DFT results

We ran HSE06+D3(BJ) on Sn₃Se₄Te₂ (#164) (under uniaxial strain of +0.8% in the [112̄0] direction) and found that its volume per atom is 26.4 Å³ per atom.
We ran PET-OMat-S+D3(BJ) (machine-learned potential) on stannite Cu₂CdGeTe₄ (under uniaxial strain of -0.8% in the [001] direction) and found that its volume per atom is 28.1 Å³ per atom.
When Ga₂Al₃O₈ (#12) is calculated with HSE06, the volume per atom is 9.7 Å³ per atom.
We ran OFR2 on LaYGeSe (R3m) and found that its volume per atom is 26.6 Å³ per atom.
When Hf2N2Se (P63/mmc) (+1.5% biaxial strain in the (0001) plane) is calculated with PBEsol, the volume per atom is 14.9 Å³ per atom.
When Li₂CdI₄ (#111) (under biaxial strain of -1.2% in the (001) plane) is calculated with LDA, the volume per atom is 32.7 Å³ per atom.
We ran LDA on rock-salt strontium oxide (#225) and found that its volume per atom is 16.4 Å³ per atom. In the lab, SrO (Fm-3m) shows a volume of 17.18 Å³/atom (diffraction).
We ran MACE-MPA-0 (machine-learned potential) on L12 Co₃Pt and found that its volume per atom is 12.3 Å³ per atom.
When Mg₃CdO₄ (#25) is calculated with PBEsol, the volume per atom is 12.3 Å³ per atom.
We ran HSE06+D3 on beta-gallium selenide (under biaxial strain of +1% in the (101̄0) plane) and found that its volume per atom is 25.5 Å³ per atom. Experiment gives unstrained GaSe (P63/mmc) a volume of 24.13 Å³/atom (diffraction).
We ran LAK on GeSi₃ (#122) and found that its volume per atom is 21.2 Å³ per atom.
When CaMg2NAs (P4/mmm) is calculated with PBEsol, the volume per atom is 16.9 Å³ per atom.
When Zr₂TaRh (#65) is calculated with BEEF-vdW, the volume per atom is 19.2 Å³ per atom.
We ran HSE06 on Ag8SF6 (R-3) and found that its volume per atom is 16.7 Å³ per atom.
When LaAuSO₂ (#4) is calculated with SevenNet-l3i5+D3(BJ) (machine-learned potential), the volume per atom is 19.9 Å³ per atom.
We ran MS0 on KIrS₂ (#160) (under uniaxial strain of +1.5% in the [0001] direction) and found that its volume per atom is 20.3 Å³ per atom.
When C₃BrN (#11) (external pressure of 3 GPa) is calculated with r2SCAN+rVV10+SOC, the volume per atom is 15.4 Å³ per atom.
When ScInS₂ (#194) is calculated with r2SCAN, the volume per atom is 22.5 Å³ per atom.
We ran PET-OMat-S (machine-learned potential) on K₂SiN₂ (#139) (remark: doubtful: the cell isn't fully relaxed) and found that its volume per atom is 22.5 Å³ per atom.
When Ni₂Cu (#164) is calculated with r2SCAN, the volume per atom is 10.8 Å³ per atom.
We ran HSE06 on MnFe₂ZnN (#123) and found that its volume per atom is 11.9 Å³ per atom.
When Ba₂HfZrO₆ (#225) (external pressure of 10 GPa) is calculated with r2SCAN, the volume per atom is 13.9 Å³ per atom.
When InCl₂Br (#12) is calculated with HSE06+D3, the volume per atom is 29.2 Å³ per atom.
When Zr₂InC (#8) is calculated with r2SCAN, the volume per atom is 18.4 Å³ per atom.
When Nb3Sb (Pm-3n) (+2.4% biaxial strain in the (110) plane) is calculated with optB88-vdW, the volume per atom is 19.4 Å³ per atom. In experiments on unstrained Nb3Sb (Pm-3n), the volume is 18.19 Å³/atom (diffraction).
We ran r2SCAN on In₂PBi (#122) and found that its volume per atom is 31.4 Å³ per atom.
When AuInSb2 (Pmm2) is calculated with r2SCAN, the volume per atom is 24.4 Å³ per atom.
We ran HSE06 on SnSi2Ge3 (Cm) (-2% biaxial strain in the (001) plane) and found that its volume per atom is 23.0 Å³ per atom.
When double half-Heusler Ti₂Ni₂InSb is calculated with PBEsol, the volume per atom is 16.8 Å³ per atom.
We ran SevenNet-0 (machine-learned potential) on CsLi₂BiBr₆ (#148) (under biaxial strain of +0.5% in the (101̄0) plane) and found that its volume per atom is 38.7 Å³ per atom.
When yttrium oxyselenide (#164) (under biaxial strain of +1.2% in the (0001) plane) is calculated with PBEsol, the volume per atom is 17.1 Å³ per atom.
When wurtzite SiGe is calculated with r2SCANh, the volume per atom is 21.1 Å³ per atom.